Calculated properties

formula, symmetry, system, method, remark, result, expt.
Pt1 Si1 V1, "F-43m, No. 216", -, GGA-PBEsol, -, "elastic constant C12 168.2 GPa; elastic constant C44 73.36 GPa; max. atomic spin moment m_s 1.004 Bohr magnetons; ν_VRH 0.375; speed of sound (longitudinal, polycrystalline) 5.192 km s⁻¹; transverse sound velocity v_t of the polycrystalline aggregate 2.323 km s⁻¹", -
Zr2CTl MAX phase, -, -, SevenNet-0 (machine-learned potential), -, incompressibility 103 GPa, -
Mo1 N2 Nb1, "Pmm2, No. 25", in the unit cell of WMoN2, GGA-PBEsol, -, density of states within about 0.2 eV of the Fermi energy 0.380 states/eV per atom; ⟨v_F⟩ 4.907 10⁵ m/s, -
Al1 As4 Ga3, "Pm, No. 6", -, LDA, -, effective mass of electrons 0.06 m0, -
C1 Si1, "P3m1, No. 156", biaxially strained by +2.4% in the (10-10) plane, GGA-PBEsol, -, ε_s 10.8, unstrained C1 Si1 (phase not stated): static permittivity = 10 (300 K)
alpha-quartz SiO2, -, -, GW (G0W0 from PBE), -, calculated E_g 8.70 eV, "band gap = 9.0 eV (quartz, approximate)"
Ir1 O2, "P42/mnm, No. 136", -, r2SCAN+rVV10, -, calculated E_g 0.00 eV, "band gap = 0 eV (rutile, metallic, no gap)"
Li2 Mo1 O6 Ti1, "R3, No. 146", in the unit cell of Li2HfMoO6, GGA-PBE, -, avg. NN distance r_NN 1.880 angstrom; average nearest-neighbor distance at the 6-coordinate Ti site 2.044 angstrom, -
Nb4AsP3, C2, -3% uniaxial strain along [010], GGA-PBE, -, longest Nb bond length in the first coordination shell 2.583 angstrom; average Poisson strain 0.778 %, -
In1 N6 Sc2 Y3, "P3m1, No. 156", -, PW91, -, directionally averaged hole effective mass (harmonic mean) 0.437 m0, -
Cd1 Mg1 Te2, "P3m1, No. 156", "+1.5% (0001) biaxial strain, out-of-plane dimension fixed", PET-MAD-S 1.6 (machine-learned potential), -, strain energy per atom 4.038 meV/atom; average in-plane stress (tensile positive) 1.222 GPa, -
In1 Na1, "C2/m, No. 12", -, GGA-PBE, -, unit-cell parameter a 11.92 angstrom; lattice parameter b 10.87 angstrom; cell parameter along the c axis 3.436 angstrom; volumetric mass density 4.130 g/cc; avg. NN distance r_NN 3.184 angstrom; angle between the a and c axes of the conventional cell 95.18 °, "In1 Na1 (B32, Fd-3m): density = 4.7 g/cm³"
O6 Pb2 Ti1 Zr1, "P4/mmm, No. 123", -, GGA-PBEsol, -, mean atomic volume 13.1 Å^3/atom, -
Ge3 N8 Si3, "Pm, No. 6", biaxially strained by -1.5% in the (100) plane, GGA-PBEsol, -, unit-cell parameter a 7.858 angstrom; lattice parameter b 2.948 angstrom; cell parameter along the c axis 7.726 angstrom; volumetric mass density 4.397 g/cc; avg. NN distance r_NN 1.753 angstrom; minimum first-shell distance around N 1.722 angstrom, -
Al2PAs, R3m, -, HSE, -, calculated E_g^dir 2.923 eV, -
ZnGeO3 ilmenite, -, -, rigid-ion Morse (force field), -, mean atomic volume 9.7 Å^3/atom, -
SnSiO4, Cmmm, -1% biaxial strain in the (001) plane, GGA-PBEsol, without LO-TO splitting, highest optical phonon frequency at Γ 847 cm⁻¹, -
Al4 Te1, "P42/nmc, No. 137", -, r²SCAN, -, density of states within about 0.2 eV of the Fermi energy 0.411 states/eV per atom, -
TaPF, Cmmm, -, MACE-MPA-0 (machine-learned potential), doubtful: it relaxed to a cell whose proportions differ from the given one's by over 8%, lowest optical-branch frequency at the BZ center (negative for an imaginary mode) -113.9 cm⁻¹, -
Ge2 Ni3 Pd1 Si2, "Pm, No. 6", biaxially strained by +1% in the (001) plane, GGA-PBE, -, calculated E_g 0.00 eV, -
As1 Br1 Zn2, "P2, No. 3", biaxially strained by -0.8% in the (001) plane, PBE+D3(BJ), -, effective mass of electrons 0.41 m0, -
Ga2NAs, R3m, +2.25% shear strain between [11-20] and [0001], LDA, -, calculated E_g 0.00 eV, -
TiSiC2, Pm, Pm order with 67% unlike pairs, PET-OMAD-S (machine-learned potential), -, ΔE vs. R3m order 27.02 meV/atom, -
tr3-CaSi2, -, biaxially strained by -2.4% in the (0001) plane, GGA-PBEsol, -, lowest optical-branch frequency at the BZ center (negative for an imaginary mode) 175.5 cm⁻¹, -
In1 Ni2 Sb1, "Immm, No. 71", pressurized to 8 GPa, RPBE, -, density of states within about 0.2 eV of the Fermi energy 0.514 states/eV per atom; ⟨v_F⟩ 4.591 10⁵ m/s, -
MgGeZnO3, P3m1, on the lattice of MgCdZnO3, GGA-PBE, -, calculated E_g^dir 1.245 eV, -
As1 Nb1 Ni1, "Pnma, No. 62", -, GGA-PBE, -, ΔH_f -0.53 eV atom⁻¹, -
Al2 I1 N1, "P-6m2, No. 187", in the unit cell of Ga2NI, r2SCAN+rVV10, -, calculated E_g 0.00 eV, -
C2 Hf1 Si1, "R3m, No. 160", biaxially strained by -1.5% in the (0001) plane, GGA-PBEsol, -, unit-cell parameter a 3.233 angstrom; cell parameter along the c axis 67.12 angstrom; volumetric mass density 7.563 g/cc; avg. NN distance r_NN 1.964 angstrom; minimum first-shell distance around Hf 2.069 angstrom; longest Hf bond length in the first coordination shell 2.219 angstrom, -
zincblende ZnS, "F-43m, No. 216", uniaxial strain ε = +2% along [111], GGA-PBEsol, without LO-TO splitting, highest optical phonon frequency at Γ 277 cm⁻¹, unstrained ZnS (F-43m): highest zone-centre phonon = 277 cm⁻¹ (Raman scattering at room temperature)
C5 Ge1 Si4, "I-4m2, No. 119", -, PET-OMat-S (machine-learned potential), without LO-TO splitting, highest optical phonon frequency at Γ 892 cm⁻¹, -
Mn2Co2N, Cmmm, +3% shear strain between [010] and [100], PET-OMat-S (machine-learned potential), -, strain energy per atom 2.411 meV/atom; σ_shear 2.523 GPa, -